[PET-OMat-S (machine-learned potential)] AgCaMgY in F-43m, No. 216, +1.2% [110] uniaxial strain: cell volume per atom = 26.5 Å3/atom
[DFT-HSE06] LuAgOS in Cmme: cell volume per atom = 17.3 Å3/atom
[AM05] OSe3Si2 in C2, No. 5: cell volume per atom = 23.9 Å3/atom
[optB88-vdW] As4CaMg5 in P-3m1, No. 164, -4.5% isotropic strain within the (10-10) plane: cell volume per atom = 21.4 Å3/atom
[rev-vdW-DF2] CaCu2S2 in P-3m1: cell volume per atom = 17.2 Å3/atom
[r2SCAN+rVV10] HfN3NbTi in P312, No. 149: cell volume per atom = 10.9 Å3/atom
[WC] ZrMoV4 in F-43m: cell volume per atom = 15.0 Å3/atom
[MACE-MPA-0 (machine-learned potential)] Hf2Ti2C in P-3m1: cell volume per atom = 17.0 Å3/atom
[vdW-DF-C09] CoIrNbRu in Pmmm, No. 47, +1.6% isotropic strain within the (001) plane: cell volume per atom = 13.8 Å3/atom
[r2SCAN+SOC] PtMgIn in F-43m: cell volume per atom = 21.0 Å3/atom
[r2SCAN+SOC] AgInZr in Cmcm, No. 63: cell volume per atom = 20.4 Å3/atom
[DFT-r2SCAN] Mg2SeTe in R3m, No. 160, -2.4% isotropic strain within the (0001) plane: cell volume per atom = 28.9 Å3/atom
[DFT-r2SCAN] Ge3Pb8Sn in P3m1, No. 156: cell volume per atom = 36.3 Å3/atom
[DFT-PBEsol] BaWF6 in Fm-3m: cell volume per atom = 23.2 Å3/atom
[rVV10] Br6Ge2Sr in C2/m, No. 12: cell volume per atom = 32.2 Å3/atom
[WC] wurtzite CdSe: cell volume per atom = 28.4 Å3/atom [measured: volume = 28.05 Å³/atom (diffraction)]
[MACE-MPA-0 (machine-learned potential)] AsCa4ClSSe in I-4m2, No. 119: cell volume per atom = 25.7 Å3/atom
[PET-OMat-S (machine-learned potential)] chalcopyrite CuGaS2 in I-42d, No. 122, -3% [110] uniaxial strain: cell volume per atom = 18.9 Å3/atom [measured: unstrained CuGaS2 (I-42d): volume = 18.72 Å³/atom (diffraction)]
[DFT-PBEsol] GeHf3O8 in P-43m, No. 215: cell volume per atom = 10.5 Å3/atom
[MACE-MPA-0 (machine-learned potential)] Al3GaSc2 in Pmm2, No. 25: cell volume per atom = 18.2 Å3/atom
[DFT-PBEsol] LaY2LuO6 in P3m1, -0.5% biaxial strain in the (0001) plane: cell volume per atom = 13.7 Å3/atom
[DFT-PBEsol] BeLiP in P6_3/mmc, No. 194: cell volume per atom = 11.3 Å3/atom [measured: BeLiP (P4/nmm): volume = 13.15 Å³/atom (diffraction)]
[r2SCANh] Ca5O6V in C2/m, No. 12, -1% [010] uniaxial strain (remark: not the ground state): cell volume per atom = 12.9 Å3/atom
[Tersoff (force field)] BeO in F-43m, +3% biaxial strain in the (001) plane: cell volume per atom = 7.7 Å3/atom [measured: unstrained BeO (P63mc): volume = 6.90 Å³/atom (diffraction)]